DFT results

## Ga2 Ni1 V1 in #123
DFT (PBEsol) results
volume per atom: 12.7 Å3/atom

## Cl1 Cs1 H1 Rb1 in #160
r2SCAN+D3(BJ)-ATM results
volume per atom: 34.0 Å3/atom

## C2 Ge1 P1 Ti4 in #187
PET-OMAD-S (machine-learned potential) results
volume per atom: 12.6 Å3/atom

## Sr6SiGeO2 in Imm2
DFT (PBEsol) results
volume per atom: 24.9 Å3/atom

## Ca1 Sn2 Te3 in #164
PET-MAD-S 1.6 (machine-learned potential) results
volume per atom: 32.7 Å3/atom

## Mo1 O4 Zn1 in #14, (001)-plane biaxial strain: -1.5%
PET-OMAD-S (machine-learned potential) results
volume per atom: 25.6 Å3/atom
experimental value: unstrained Mo1 O4 Zn1 (P-1): volume = 14.27 Å³/atom (diffraction)

## Al1 Pd1 in #198
hybrid DFT (HSE06) results
volume per atom: 14.4 Å3/atom

## Ge8 Pb3 Si5 in #160
DFT (PBEsol) results
volume per atom: 24.8 Å3/atom

## C2 La6 Si1 Sn1 in #225
DFT (r2SCAN) results
volume per atom: 27.8 Å3/atom

## C1 Ga1 Nb2 in #160
PET-OMat-S (machine-learned potential) results
volume per atom: 14.7 Å3/atom

## Ca2 Hf1 N4 Zr1 in #10
DFT-LDA results
volume per atom: 12.6 Å3/atom

## CB4Cl6O in R3m, at 1.5 GPa
vdW-DF2 results
volume per atom: 19.9 Å3/atom
experimental value: CB4Cl6O (R3m) at ambient pressure: volume = 22.69 Å³/atom (292 K, diffraction)

## Ca2 O4 Pd1 in #65
AM05 results
volume per atom: 14.3 Å3/atom

## chalcopyrite CuInS2, (001)-plane biaxial strain: +1%
DFT (r2SCAN) results
volume per atom: 21.4 Å3/atom
experimental value: unstrained CuInS2 (I-42d): volume = 21.04 Å³/atom (diffraction)

## Ba3 Fe2 O9 Pb1 in #164
r2SCAN+rVV10 results
remark: not the ground state
volume per atom: 13.1 Å3/atom

## SrPd4Ag in F-43m
DFT (r2SCAN) results
volume per atom: 18.4 Å3/atom